Computed values

PET-OMat-S (machine-learned potential) predicts that MoN2Ta [P-6m2] has an energy of formation of -0.77 eV per atom.
PBE predicts that PbTiO2S [P4mm] has a theoretical smallest direct gap of 1.515 eV.
PET-OMat-S (machine-learned potential) gives CoRu2 [P-62m] a volume of 12.7 Å³ per atom.
PBEsol gives Ag6MnO4 [P63mc] (on the lattice of Na6MnO4) a theoretical band gap of 0.00 eV.
WC predicts that hcp Ti has a density of states within about 0.2 eV of the Fermi level of 1.069 states/eV per atom and a mean Fermi velocity of 2.726 10⁵ m/s.
PET-OMAD-S (machine-learned potential) predicts that Al3C5Nb3 [P63/mmc] (5 GPa) has a volume of 10.9 Å³ per atom.
PBE+rVV10L predicts that O3PbZr [P4mm] (remark: doubtful: it includes the strain energy of another functional's geometry) has an energy relative to the Pm-3m structure of -31.50 meV/atom.
EAM (force field) gives Cu2NiPt [C2/m] ((010) plane strained biaxially by -1.5%) an energy relative to the unstrained cell of 4.822 meV/atom and a mean in-plane stress, positive in tension of -4.474 GPa.
MACE-MPA-0 (machine-learned potential) predicts that HfMgSi [P63/mmc] has an elastic constant C44 of 93.31 GPa, a Poisson's ratio (Hill average) of 0.262, a longitudinal speed of sound in a polycrystal of 5.123 km/s, a transverse speed of sound in a polycrystal of 2.910 km/s and an elastic Debye temperature of 370.6 K.
PBE predicts that BrCl2CsPb perovskite [P4/mmm] (under uniaxial strain of -3% in the [100] direction, other dimensions fixed) (remark: without LO-TO splitting) has a top optical phonon of 153 cm⁻¹.
PBE gives B2O7SrTi2 [R32] a net moment of 0.17 μB per atom.
GW (G₀W₀@PBE) gives AlN [F-43m] a theoretical smallest direct gap of 5.506 eV. In experiments on AlN (F-43m), the smallest direct gap is 5.93 eV (film, spectroscopic ellipsometry).
PBEsol gives Fe2Ni3Zn [P4/mmm] (remark: doubtful) a density of states within about 0.4 eV of the Fermi level of 0.702 states/eV per atom and a spin polarisation near the Fermi level of -29.81 %.
PBE predicts that Ca2ErFe2Ga7 [R-3m] has a lattice constant a of 5.446 Å and a lattice constant c of 25.83 Å.
PBEsol gives Cu [Fm-3m] a lattice constant a of 3.554 Å, a density of 9.403 g/cm³ and a mean distance to the nearest neighbour of 2.513 Å. Experimentally, Cu (Fm-3m) has a = 3.615 Å (diffraction) and a density of 8900 kg/m³ (300 K).
r2SCAN predicts that BaHfO6SrTi [P4/nmm] has an elastic constant C33 of 345.2 GPa and an elastic constant C44 of 106.1 GPa.
PBE gives Al3As2Sb [I-4m2] a hole mass (harmonic mean over directions) of 0.201 m_e, a shear modulus (Hill average) of 36.19 GPa, a Young's modulus (Hill average) of 90.27 GPa, an elastic constant C11 of 114.6 GPa and an elastic constant C12 of 22.00 GPa.
PBE predicts that AgAl2SbSn2 [P-6m2] has an energy of formation of 0.17 eV per atom.
PET-OMAD-S (machine-learned potential) predicts that Al2GaN2P [P21] (under uniaxial strain of +3% in the [100] direction, other dimensions fixed) has an energy relative to the unstrained cell of 9.668 meV/atom and a uniaxial stress, positive in tension of 7.653 GPa.
PET-MAD-S 1.6 (machine-learned potential) predicts that F8Mg3Pb [Cmmm] (remark: without LO-TO splitting) has a top optical phonon of 469 cm⁻¹.
PBE+U gives CdF6LiV [P-31c] a volume of 12.8 Å³ per atom.
PBE gives NbAu [P4/mmm] (remark: without LO-TO splitting) a top optical phonon of 137 cm⁻¹.
MACE-MPA-0 (machine-learned potential) predicts that GaInO3 [Cm] ((100) plane strained biaxially by +3%) has an energy relative to the unstrained cell of 10.99 meV/atom and a mean in-plane stress, positive in tension of 4.426 GPa.
HSE06@PBE gives Ba2O9PbSn3 [P4/mmm] (+3% uniaxial deformation along [100]) a theoretical smallest direct gap of 3.121 eV.